trirutile-type Bi2MgO6 by DFT (r2SCAN) -> unit-cell parameter a 4.846 Å, lattice parameter c 9.777 Å, theoretical density 7.785 g/cc, nearest-neighbor distance averaged over all atoms 2.085 Å, shortest O–neighbor distance in the first coordination shell 2.075 Å, longest O bond length in the first coordination shell 2.119 Å; vs experimental value: a = 4.826, c = 9.719 Å (trirutile, X-ray diffraction)
W7Co6 in R-3m, -2.4% biaxial strain in the (10-10) plane by DFT (r2SCAN) -> unit-cell parameter a 4.818 Å, lattice parameter c 25.13 Å, theoretical density 16.56 g/cc, nearest-neighbor distance averaged over all atoms 2.430 Å, shortest Co–neighbor distance in the first coordination shell 2.281 Å, longest Co bond length in the first coordination shell 2.933 Å
CNNaO in R3m by DFT (PBEsol) -> unit-cell parameter a 3.608 Å, lattice parameter c 15.10 Å, theoretical density 1.902 g/cc, nearest-neighbor distance averaged over all atoms 1.511 Å, shortest Na–neighbor distance in the first coordination shell 2.433 Å, longest Na bond length in the first coordination shell 2.486 Å; vs experimental value: a = 3.576, c = 15.1 Å, density = 1.937 g/cm³ (F5_1 type)
CGeSi4Sn2 in Pm, external pressure of 6 GPa by DFT (r2SCAN) -> unit-cell parameter a 6.584 Å, b 3.816 Å, lattice parameter c 6.659 Å, theoretical density 4.599 g/cc, nearest-neighbor distance averaged over all atoms 2.167 Å, shortest Si–neighbor distance in the first coordination shell 1.908 Å
C9H6FNO3S in P-1 by HSE06+D3 -> unit-cell parameter a 5.551 Å, lattice parameter c 11.41 Å, theoretical density 1.668 g/cc, nearest-neighbor distance averaged over all atoms 1.211 Å; vs experimental value: a = 5.682, b = 7.984, c = 11.594 Å (single crystal, 298 K, single-crystal X-ray diffraction, on the paper's own axes)
Ti3Nb2V2N7 (titanium niobium vanadium nitride) in R3m by DFT (r2SCAN) -> unit-cell parameter a 2.998 Å, lattice parameter c 51.92 Å, theoretical density 6.526 g/cc, nearest-neighbor distance averaged over all atoms 2.108 Å, shortest V–neighbor distance in the first coordination shell 2.066 Å, longest V bond length in the first coordination shell 2.086 Å
intermetallic Fe2Ni in Immm, -1% equibiaxial strain in (010) by DFT (PBEsol) -> unit-cell parameter a 2.480 Å, b 3.436 Å, lattice parameter c 7.727 Å, theoretical density 8.592 g/cc, nearest-neighbor distance averaged over all atoms 2.474 Å, shortest Ni–neighbor distance in the first coordination shell 2.474 Å
Ba2GeSnZn2 in P-6m2, +3% uniaxial strain parallel to [0001] by DFT (r2SCAN) -> unit-cell parameter a 4.538 Å, lattice parameter c 10.20 Å, theoretical density 5.445 g/cc, nearest-neighbor distance averaged over all atoms 2.942 Å, shortest Zn–neighbor distance in the first coordination shell 2.620 Å, longest Zn bond length in the first coordination shell 2.620 Å
GeNi9Sb2 in P4/mmm, -1% uniaxial strain parallel to [001] by DFT (r2SCAN) -> unit-cell parameter a 3.661 Å, lattice parameter c 10.76 Å, theoretical density 9.720 g/cc, nearest-neighbor distance averaged over all atoms 2.537 Å, shortest Sb–neighbor distance in the first coordination shell 2.589 Å, longest Sb bond length in the first coordination shell 2.605 Å
intermetallic Ta5WMo4 in P4/mmm by DFT (r2SCAN) -> unit-cell parameter a 3.215 Å, lattice parameter c 16.13 Å, theoretical density 14.66 g/cc, nearest-neighbor distance averaged over all atoms 2.785 Å
C9H7As3 in P-1, external pressure of 4 GPa by r²SCAN+D3(BJ) -> unit-cell parameter a 3.658 Å, b 9.110 Å, lattice parameter c 12.64 Å, theoretical density 2.771 g/cc, nearest-neighbor distance averaged over all atoms 1.251 Å, shortest H–neighbor distance in the first coordination shell 1.077 Å
HfTiMo2O10 (hafnium titanium molybdenum oxide) in P-1, +1.6% uniaxial strain parallel to [001] by DFT (r2SCAN) -> unit-cell parameter a 5.593 Å, b 5.761 Å, lattice parameter c 7.651 Å, theoretical density 4.451 g/cc, nearest-neighbor distance averaged over all atoms 1.801 Å, shortest Hf–neighbor distance in the first coordination shell 2.029 Å
intermetallic IrCo8 in I4/mmm, external pressure of 8 GPa by DFT (PBEsol) -> unit-cell parameter a 7.377 Å, lattice parameter c 3.477 Å, theoretical density 11.65 g/cc, nearest-neighbor distance averaged over all atoms 2.402 Å, shortest Co–neighbor distance in the first coordination shell 2.388 Å, longest Co bond length in the first coordination shell 2.526 Å
Al8AsN2P4Sb in Amm2, -2.25% uniaxial strain parallel to [001] by DFT (r2SCAN) -> unit-cell parameter a 7.704 Å, b 7.525 Å, lattice parameter c 10.14 Å, theoretical density 3.190 g/cc, nearest-neighbor distance averaged over all atoms 2.161 Å, shortest P–neighbor distance in the first coordination shell 2.332 Å
intermetallic MnPd3Zn4 in P4/mmm by DFT (PBEsol) -> unit-cell parameter a 3.053 Å, lattice parameter c 11.61 Å, theoretical density 9.751 g/cc, nearest-neighbor distance averaged over all atoms 2.596 Å, shortest Mn–neighbor distance in the first coordination shell 2.574 Å, longest Mn bond length in the first coordination shell 3.053 Å
SmScSi (samarium scandium silicide) in I4/mmm by DFT (PBEsol) -> unit-cell parameter a 4.241 Å, lattice parameter c 15.68 Å, theoretical density 5.264 g/cc, nearest-neighbor distance averaged over all atoms 2.938 Å; vs experimental value: a = 4.255, c = 15.56 Å (diffraction)
SrMn7O12 in Im-3 by DFT (PBEsol) -> unit-cell parameter a 7.358 Å, theoretical density 5.538 g/cc, nearest-neighbor distance averaged over all atoms 1.965 Å
intermetallic Fe5Co2Pd in I-4m2, +0.5% equibiaxial strain in (001) by DFT (PBEsol) -> unit-cell parameter a 4.015 Å, lattice parameter c 11.64 Å, theoretical density 8.911 g/cc, nearest-neighbor distance averaged over all atoms 2.449 Å, shortest Pd–neighbor distance in the first coordination shell 2.515 Å, longest Pd bond length in the first coordination shell 2.916 Å
Ba2Nb5O9 (barium niobium oxide) in P4/mmm, +1% equibiaxial strain in (001) by DFT (r2SCAN) -> unit-cell parameter a 4.221 Å, lattice parameter c 12.17 Å, theoretical density 6.764 g/cc, nearest-neighbor distance averaged over all atoms 2.174 Å, shortest Ba–neighbor distance in the first coordination shell 2.855 Å, longest Ba bond length in the first coordination shell 2.986 Å; vs experimental value: unstrained Ba2Nb5O9 (P4/mmm): a = 4.17, c = 12.228 Å (diffraction)
CrNi6Sn in P4/mmm by DFT (PBEsol) -> unit-cell parameter a 3.590 Å, lattice parameter c 7.155 Å, theoretical density 9.416 g/cc, nearest-neighbor distance averaged over all atoms 2.470 Å
Ca2CrI6 (calcium chromium iodide) in P-31m, external pressure of 1 GPa by r²SCAN+rVV10 -> unit-cell parameter a 7.431 Å, lattice parameter c 6.743 Å, theoretical density 4.602 g/cc, nearest-neighbor distance averaged over all atoms 2.941 Å, ⟨d⟩ from the Cr site to its 6 NNs 2.900 Å
BaSnF6 (barium tin fluoride) in Fm-3m, +1.6% equibiaxial strain in (111) by hybrid DFT (HSE06) -> unit-cell parameter a 9.137 Å, theoretical density 3.226 g/cc, nearest-neighbor distance averaged over all atoms 2.054 Å, shortest Sn–neighbor distance in the first coordination shell 1.977 Å, longest Sn bond length in the first coordination shell 1.977 Å, relative change in the (111) interplanar spacing -2.668 %
intermetallic Ti2Ag5 in I4/mmm by DFT (r2SCAN) -> unit-cell parameter a 2.899 Å, lattice parameter c 28.67 Å, theoretical density 8.755 g/cc, nearest-neighbor distance averaged over all atoms 2.867 Å, shortest Ag–neighbor distance in the first coordination shell 2.899 Å, longest Ag bond length in the first coordination shell 2.931 Å
MgCdSe2 in P-4m2 by hybrid DFT (HSE06) -> unit-cell parameter a 4.285 Å, lattice parameter c 6.021 Å, theoretical density 4.426 g/cc, nearest-neighbor distance averaged over all atoms 2.600 Å